MACE-MPA-0+D3(BJ) (machine-learned potential) run on CdHg3I8 (space group Pmm2) finished: volume = 40.3 A^3/atom
PBE+D3(BJ) run on Bi3SbTe6 (space group Cm) finished: volume = 33.1 A^3/atom
DFT-PBEsol run on orthorhombic ordered Sn₀.₅Si₀.₅O₂ (space group C222₁) finished: volume = 16.3 A^3/atom
MACE-MPA-0+D3(BJ) (machine-learned potential) run on ZnGeN2 (space group R3m) finished: volume = 11.8 A^3/atom [experiment: ZnGeN2 (Pna21): volume = 11.40 Å³/atom (diffraction)]
DFT-r2SCAN run on monoclinic Mg₃SbAs (space group C2/m) finished: volume = 23.7 A^3/atom
DFT-r2SCAN run on cubic La₃YN₄ (space group Pm3̄m) finished: volume = 17.7 A^3/atom
DFT-PBEsol run on L12 MnPt₃ (space group Pm3̄m) finished: volume = 14.5 A^3/atom [experiment: volume = 14.83 Å³/atom (diffraction)]
DFT-PBE run on GeSiN2O (space group Cm) finished: volume = 13.3 A^3/atom